{"compound": "ZrPdSi", "space_group": "Pnma", "system": "+3% biaxial strain in the (001) plane", "method": "DFT (PBEsol)", "volume per atom [A^3/atom]": 17}
{"compound": "cubic PbO (lead(II) oxide)", "space_group": "Fm3̄m", "method": "PET-OMAD-S (machine-learned potential)", "volume per atom [A^3/atom]": 17, "expt.": "PbO (P4/nmm): volume = 19.64 Å³/atom (2 K, diffraction)"}
{"compound": "cubic Ca₂WInO₆", "space_group": "Fm3̄m", "system": "at a pressure of 8 GPa", "method": "TM", "volume per atom [A^3/atom]": 13}
{"compound": "WMo", "space_group": "Cmme", "method": "DFT (PBEsol)", "volume per atom [A^3/atom]": 16}